First-principles data

ordered W0.5Mo0.5S2 (P-6m2, #187) (under +3.6% shear between [1-100] and [0001]) was studied in DFT (LDA), where its hole effective mass mh* harmonically averaged over directions equals 0.690 m₀, its energy difference ΔE with respect to the unstrained lattice equals 1.395 meV per atom and its shear stress τ equals 0.683 GPa. Within PET-OMAD-S (machine-learned potential), TiO2 (Fd-3m) (-0.75% biaxial strain in the (110) plane) is found to have a volume of 24.0 Å³/atom. In the lab, unstrained TiO2 (P42/mnm) shows a volume of 10.40 Å³/atom (diffraction). InGa3N3As (P3m1, #156) was studied in GFN1-xTB (tight binding), where its elastic constant C44 equals 24.98 GPa, its ν_VRH equals 0.327, its empirically predicted hardness HV equals 4.639 GPa, its longitudinal wave speed cL in a polycrystal equals 4.620 km s⁻¹, its polycrystalline shear wave velocity equals 2.344 km s⁻¹ and its Debye temperature (elastic) equals 308.1 K. PdAs2 (Pa-3) was studied in DFT-r2SCAN, where its compression modulus equals 124 GPa. Within HSE06@PBE, lanthana (P6/mmm, #191) is found to have a calculated Eg of 3.09 eV. Experimentally, La2O3 (P-3m1) has a band gap of 5.5 eV. cesium lithium vanadium oxide (Cs2LiVO4) (Cmc21, #36) was studied in DFT-PBEsol, where its calculated minimum vertical band gap equals 4.034 eV. ordered Mg0.5Hg0.25Zn0.25O (P4mm, #99) was studied in vdW-DF-cx (remark: doubtful: it relaxed to a cell whose proportions differ from the given one's by over 8%), where its formation energy per atom equals -2.02 eV/atom. Within PET-MAD-S 1.6 (machine-learned potential), scandium niobium silicide (ScNbSi2) (Pmn21, #31) (-1.2% (010) biaxial strain) (remark: without LO-TO splitting) is found to have an ω_max(Γ) of 442 1/cm.